DFT results

Task: estimate the DFT-PBEsol result for Ga2NP (Pmc2_1, #26) (remark: doubtful: the gap is so narrow that the bands may be crossed or inverted).
Answer: computed minimum vertical band gap 0.112 eV

Task: estimate the r2SCANh result for chalcopyrite ZnSnAs2 (I-42d, #122) (under an applied pressure of 6 GPa).
Answer: computed minimum vertical band gap 1.055 eV
Measurements on ZnSnAs2 (chalcopyrite, I-42d) at ambient pressure find a band gap of 0.73 eV (at Γ).

Q: What does RPBE give for Ba2ZrSnO6 (P4/mmm)?
A: The computed minimum vertical band gap is 2.692 eV.
When BaZr0.5Sn0.5O3 (alloy, Pm-3m) is measured, the band gap is 4.2 eV (UV-vis diffuse reflectance at room temperature).

Task: estimate the GW (G0W0@PBE) result for Mg3SbH3 (Pm-3m, #221).
Answer: computed minimum vertical band gap 2.546 eV

Task: estimate the WC result for LuTeF (R-3m).
Answer: computed minimum vertical band gap 0.698 eV

Task: estimate the LAK result for HfWO5 (Pc).
Answer: computed minimum vertical band gap 1.435 eV

Task: estimate the DFT-PBE result for ScAl4BN6 (P3m1, #156).
Answer: computed minimum vertical band gap 3.082 eV

Q: What does HSEsol give for Cu2InAlO4 (P-3m1, #164) ((10-10) in-plane biaxial strain of +2%)?
A: The computed minimum vertical band gap is 3.042 eV.

Q: What does revPBE+D3(BJ) give for SnGeSiN4 (P2_1/m, #11) ((001) in-plane biaxial strain of -1%)?
A: The computed minimum vertical band gap is 2.110 eV.

Task: estimate the PBE0@PBE result for BeCd2ZnSe4 (Pm) (+1.5% biaxial strain in the (100) plane, other dimensions held).
Answer: computed minimum vertical band gap 2.485 eV

Task: estimate the HSE03 result for HfZr2TiO8 (Pm, #6).
Answer: computed minimum vertical band gap 4.836 eV

Task: estimate the HSE06@PBE result for CuPt-ordered In0.5Ga0.5P.
Answer: computed minimum vertical band gap 1.443 eV
Experiment gives it a band gap of 1.85 eV (CuPt-ordered, 298 K, ordered alloy, smallest gap observed).